Simulation summary

HISS gives orthorhombic Ni2CoIn3 (Cmmm) a N(E) within ~0.2 eV of E_F of 0.346 states/eV per atom.

hybrid DFT (HSE06) predicts that hexagonal YIr (P6_3/mmc) (using the LaIr cell parameters) (remark: doubtful) has a N(E) within ~0.2 eV of E_F of 0.475 states/eV per atom.

LDA+SOC predicts that tetragonal BaRuAs (P4/nmm) (-2% (001) biaxial strain) has a N(E) within ~0.2 eV of E_F of 0.706 states/eV per atom.

r²SCAN+D3(BJ)-ATM+SOC gives HfTiCSb (P-6m2) (on the lattice of HfZrCSb) a N(E) within ~0.2 eV of E_F of 0.605 states/eV per atom.

DFT (r2SCAN) predicts that alpha-Ti (P6_3/mmc) (shear strain of +3.6% between the [0001] and [11-20] directions) has a N(E) within ~0.2 eV of E_F of 0.960 states/eV per atom, a mean Fermi speed of 3.018 10⁵ m/s, a polarization-averaged intraband plasma energy of 3.882 eV, a directionally averaged resistivity–mean free path product of 11.99 10⁻¹⁶ Ω m², an E_strain of 3.809 meV/atom and a τ_shear of 1.908 GPa. When unstrained Ti (P63/mmc) is measured, the plasma energy is 2.52 eV (Drude fit by eye to infrared optical constants).

DFT (LDA) gives orthorhombic Cu2SnTe3 (Imm2) a N(E) within ~0.2 eV of E_F of 0.134 states/eV per atom.

DFT (r2SCAN) gives orthorhombic Ti2TaCu3 (Pmmm) (using the Ti2TaAl3 cell parameters) a N(E) within ~0.2 eV of E_F of 1.188 states/eV per atom and a directionally averaged resistivity–mean free path product of 6.878 10⁻¹⁶ Ω m².

MGGAC gives orthorhombic TaNi5 (Cmmm) (using the VNi5 cell parameters) a N(E) within ~0.2 eV of E_F of 0.719 states/eV per atom.

MS2 gives cubic BaSrCuAg (F-43m) a N(E) within ~0.2 eV of E_F of 0.767 states/eV per atom and a mean Fermi speed of 4.815 10⁵ m/s.

DFT-PBEsol gives tetragonal Fe2CrCSn (P4/mmm) (uniaxial strain ε = -3% along [001]) a N(E) within ~0.2 eV of E_F of 0.853 states/eV per atom, a spin polarization P close to the Fermi level of -6.95 %, a maximum spin magnetic moment on a single atom of 1.079 Bohr magnetons, an E_strain of 14.53 meV/atom and a uniaxial normal stress (compression negative) of -14.12 GPa.

DFT (r2SCAN) gives SrAgLiGe2 (I-4m2) a N(E) within ~0.2 eV of E_F of 0.322 states/eV per atom.

DFT (r2SCAN) gives orthorhombic TiWAl (Cmcm) a N(E) within ~0.2 eV of E_F of 0.638 states/eV per atom, a polarization-averaged intraband plasma energy of 4.226 eV and a directionally averaged resistivity–mean free path product of 12.67 10⁻¹⁶ Ω m².

hybrid DFT (HSE06) predicts that HfTaW2C4 (Cmmm) has a N(E) within ~0.2 eV of E_F of 0.282 states/eV per atom.

N12 predicts that rhombohedral SrNiCu2 (R3m) has a N(E) within ~0.2 eV of E_F of 0.457 states/eV per atom and a mean Fermi speed of 5.311 10⁵ m/s.

rev-vdW-DF2 predicts that cubic Pt6Zn2N (Fm-3m) has a N(E) within ~0.2 eV of E_F of 0.592 states/eV per atom.

DFT (r2SCAN) gives orthorhombic V2B3 (Cmcm) a N(E) within ~0.2 eV of E_F of 0.378 states/eV per atom.